Computed values

According to r2SCAN, PtAu2Zn3 [P4/mmm] (on the lattice of NiAu2Zn3) (remark: without LO-TO splitting) has a highest optical phonon frequency at Γ of 205 cm⁻¹. According to HSE06, Al1 Ca2 N4 [I4/mmm, tetragonal] (on the lattice of Ca2AlO4) has a calculated band-gap energy of 0.00 eV. According to PBEsol, cobalt orthovanadate [P$\bar{1}$, triclinic] has an E$_{form}$ of -1.59 eV per atom. According to HSE06, La4 O1 [Pm$\bar{3}$m, cubic] (-1.6% biaxial strain in the (110) plane) has a mean density of states in a window of roughly ±0.2 eV centred on E$_F$ of 0.955 states/eV per atom, a strain energy of 4.066 meV/atom and a mean in-plane normal stress in the tension-positive convention of -1.464 GPa. According to LDA, YNiB2 [Amm2] has a mean density of states in a window of roughly ±0.2 eV centred on E$_F$ of 0.652 states/eV per atom and an average v$_F$ of 2.598 10⁵ m/s. According to r2SCAN, potassium bromide [Cmcm, orthorhombic] has a total (electronic + ionic) dielectric constant of 3.7. In experiments on KBr (Fm-3m), the static permittivity is 4.88 (300 K). According to PBEsol+D3(BJ), antifluorite Li2Te [Fm-3m] (-0.5% biaxial strain in the (001) plane) has a volume of 21.0 Å³/atom. In experiments on unstrained Li2Te (Fm-3m), the volume is 22.93 Å³/atom (diffraction). According to LDA, Mg2SiGeSe6 [R3] (remark: doubtful: it includes the strain energy of another functional's geometry) has an E$_{form}$ of -0.58 eV per atom. According to PBEsol, tin disulfide [Fd$\bar{3}$m, cubic] has a volume of 23.2 Å³/atom. At the MS2 level, Ga1 Ni1 P1 [F$\bar{4}$3m, cubic] (on the lattice of NiAlP) shows a mean density of states in a window of roughly ±0.2 eV centred on E$_F$ of 0.268 states/eV per atom, an average v$_F$ of 5.859 10⁵ m/s and a largest atomic spin magnetic moment of 0.000 μB. At the r²SCAN+D3(BJ) level, ordered Si$_{0.5}$Ge$_{0.5}$S$_2$ [I4$_1$/a, tetragonal] shows a cell length a of 4.828 Å, a lattice parameter c of 22.13 Å, a crystal density of 2.948 g/cm3 and an avg. NN distance r$_{NN}$ of 2.158 Å. At the HSE06 level, Pt2SSe [P-4m2] shows a calculated smallest direct gap of 1.424 eV. According to r2SCAN, lanthanum aluminum germanide [I4$_1$md, tetragonal] (remark: without LO-TO splitting) has a highest optical phonon frequency at Γ of 353 cm⁻¹. In the lab, it shows a highest zone-centre phonon of 353 cm⁻¹ (body-centred tetragonal, single crystal, 300 K, polarised Raman). At the PET-OMat-S (machine-learned potential) level, Ba1 Li1 Sb2 Tl1 [I$\bar{4}$m2, tetragonal] shows a second-order elastic constant C$_{44}$ of 3.14 GPa, a ν (Hill average) of 0.382, a speed of sound (longitudinal, polycrystalline) of 2.525 km s⁻¹, a transverse sound velocity v$_t$ of the polycrystalline aggregate of 1.102 km s⁻¹ and a Debye temperature derived from elastic moduli of 116.5 K. At the BEEF-vdW level, Hg1 P2 Rb4 [R$\bar{3}$m, rhombohedral] shows a volume of 42.3 Å³/atom. According to MACE-MPA-0 (machine-learned potential), Al4 Mo2 Y1 [I4/mmm, tetragonal] has a volume of 17.6 Å³/atom.